Calculated properties

monoclinic MgCs2SiTeSe3 (space group #8)
functional: r2SCAN meta-GGA
hole effective mass mh* harmonically averaged over directions: 0.696 m₀
median ħω of optical transitions: 6.226 eV

orthorhombic Pu-Pb compound PuPb (space group #65)
functional: MACE-MPA-0 (machine-learned potential)
volume per atom: 27.9 Å3/atom

monoclinic Ta-Cu compound TaCu (space group #11)
functional: PET-OMat-S (machine-learned potential)
remark: without LO-TO splitting
highest optical phonon frequency at Γ: 239 cm-1

B2 SnTe
functional: r2SCAN meta-GGA
volume per atom: 29.3 Å3/atom
lab value: SnTe (Fm-3m): volume 31.55 Å³/atom (diffraction)

trigonal Hf3NbC2Si2 (space group #164), P-3m1 order with 17% unlike pairs
functional: r2SCAN meta-GGA
DOS within ~0.4 eV of EF: 0.394 states/eV per atom
ΔE relative to the P3m1 configuration: 0.648 meV per atom

tetragonal barium rhodium boride (BaRh2B2) (space group #139)
functional: DFT-LDA
DOS within ~0.2 eV of EF: 0.248 states/eV per atom

rhombohedral palladium telluride (Pd3Te8) (space group #148), at 4 GPa
functional: DFT (PBEsol)
DOS within ~0.4 eV of EF: 0.472 states/eV per atom

delafossite YCuO2 (space group R-3m), -1.2% biaxial strain in the (10-10) plane
functional: PET-OMAD-S (machine-learned potential)
volume per atom: 14.8 Å3/atom

CrSi (space group P21/c)
functional: r2SCAN meta-GGA
volume per atom: 11.7 Å3/atom
lab value: CrSi (P213): volume 12.33 Å³/atom (diffraction)

tetragonal Lu-Nb-Al compound LuNb2Al4 (space group #139), +2% biaxial strain in the (001) plane
functional: PBEsol+DMFT
largest long-lived d-shell local moment in the paramagnetic state: 0.081 μB
largest instantaneous d-shell magnetic moment: 1.757 μB
quasiparticle mass enhancement factor m*/mb: 1.069

rhombohedral Ni6SiGe (space group #166), +1% uniaxial strain along [0001]
functional: r2SCAN meta-GGA
volume per atom: 10.8 Å3/atom

Sr2Cu2O5 (space group Pbam), +2.4% uniaxial strain along [100], other dimensions held
functional: HSEsol
remark: doubtful
calculated E_gap: 0.46 eV

2H-TaS2, +1% biaxial strain in the (0001) plane
functional: rVV10
volume per atom: 20.1 Å3/atom
lab value: unstrained TaS2 (P63/mmc): volume 19.18 Å³/atom (diffraction)

Ti2NbCu6Al3 (space group P4/mmm)
functional: HSE06 hybrid DFT
remark: doubtful
volume per atom: 13.9 Å3/atom

CuInSbSe4 (space group Imma)
functional: DFT (PBEsol)
θD from elastic constants: 209.5 K

orthorhombic YAlGeO5 (space group #55), +1.5% biaxial strain in the (010) plane
functional: r2SCAN meta-GGA
calculated E_gap: 4.66 eV

SrNbF6 (space group Fm-3m)
functional: DFT (PBEsol)
VRH shear modulus G: 18.81 GPa
Young's modulus (Voigt–Reuss–Hill average): 50.36 GPa
C11: 137.6 GPa
C12: 9.33 GPa
C44: 5.50 GPa
Poisson's ratio from the Hill-averaged bulk and shear moduli: 0.339

monoclinic ZnCdHg4S2Se4 (space group #8), +4.5% biaxial strain in the (100) plane
functional: DFT (PBEsol)
E_strain: 24.52 meV per atom
⟨σ∥⟩ (tension positive): 3.345 GPa

ZrSnS2Se2, nanosheet, +0.5% biaxial strain in its plane
functional: r2SCAN meta-GGA
mean NN distance: 2.606 angstrom
thickness d from the bottommost to the topmost atom: 3.182 angstrom
shortest S nearest-neighbour distance: 2.539 angstrom
longest S bond length in the first coordination shell: 2.698 angstrom

hexagonal hafnium telluride (HfTe) (space group #187)
functional: DFT-LDA
volume per atom: 22.1 Å3/atom

monoclinic silver tantalum oxide (AgTaO3) (space group #12), at 6 GPa
functional: DFT (PBEsol)
hole effective mass mh* harmonically averaged over directions: 1.441 m₀

La2NiPtGa4Al8 (space group I4/mmm)
functional: AM05
DOS within ~0.4 eV of EF: 0.222 states/eV per atom

triclinic C6Cl8O4 (space group #2), at 3 GPa
functional: rVV10
remark: doubtful
conduction-band effective mass: 5.93 m₀

MoWFe2As4 (space group Pm)
functional: HSE06 hybrid DFT
heat of formation: -0.13 eV atom⁻¹

orthorhombic Sr3SiO (space group #62)
functional: DFT-LDA
remark: doubtful: the gap is so narrow that the bands may be inverted
hole effective mass mh* harmonically averaged over directions: 0.129 m₀

tetragonal Gd-Sn compound GdSn3 (space group #123), -1.5% uniaxial strain along [110]
functional: HSE06 hybrid DFT
DOS within ~0.4 eV of EF: 0.403 states/eV per atom
maximum local spin moment: 7.188 μB

rhombohedral Sr-Hg-Pb compound Sr4HgPb2 (space group #166)
functional: SevenNet-l3i5 (machine-learned potential)
volume per atom: 38.7 Å3/atom

Ti4Mo3 (space group I4/mmm)
functional: N12
volume per atom: 15.9 Å3/atom

monoclinic Ta-Nb-Ru compound TaNb4Ru5 (space group #10), at 2.5 GPa
functional: DFT (PBEsol)
calculated E_gap: 0.00 eV

tetragonal UAsTe (space group #129), +4.5% biaxial strain in the (001) plane, other dimensions held
functional: DFT (PBEsol)
remark: without LO-TO splitting
highest optical phonon frequency at Γ: 174 cm-1

triclinic C6Al2Cl10N2S4 (space group #2), +2% uniaxial strain along [001]
functional: HSE06+D3
cell parameter a: 7.169 angstrom
b lattice parameter: 7.341 angstrom
unit-cell parameter c: 11.55 angstrom
ρ: 1.911 g/cm3
mean NN distance: 1.758 angstrom
shortest S nearest-neighbour distance: 1.544 angstrom
lab value: C6Al2Cl10N2S4 (P-1): a = 7.202, b = 7.229, c = 11.284 Å (293 K, X-ray diffraction, on the paper's own axes)

monoclinic Pb2SiS4 (space group #11)
functional: DD-r2SCANH
calculated minimum direct energy gap: 2.792 eV